{"compound": "AgGaTe2", "space_group": "I-42d", "method": "DFT (LDA)", "elastic modulus C44 [GPa]": 26.84, "Hill-averaged Poisson ratio": 0.338, "polycrystalline P-wave velocity [km s⁻¹]": 3.615, "transverse acoustic velocity vT in polycrystalline form [km s⁻¹]": 1.788, "Debye temperature (elastic) [K]": 194.6, "experiment": "longitudinal speed of sound 2.99 km/s, Debye temperature 212 K (chalcopyrite)"}
{"compound": "MnVO3", "space_group": "R3c", "method": "DFT-r2SCAN", "crystallographic density Dx [g/cm^3]": 5.013, "mean nearest-neighbour distance [Å]": 1.934, "lattice parameter along the a axis [Å]": 5.079}
{"compound": "anatase-type zirconia", "space_group": "I4_1/amd", "system": "(001) face, 13.3 Å film", "method": "optB88-vdW", "calculated minimum direct band gap [eV]": 3.110, "experiment": "bulk ZrO2 (monoclinic, P21/c): smallest direct gap 5.3 eV (electron energy loss spectroscopy)"}
{"compound": "monoclinic HfTi2VO8 (hafnium titanium vanadium oxide)", "space_group": "P2/m", "system": "neutral O monovacancy (v_O) (next to 2 Ti and 1 V), 24-atom cell, from the pure elements", "method": "DFT-PBEsol", "formation energy [eV]": 4.65}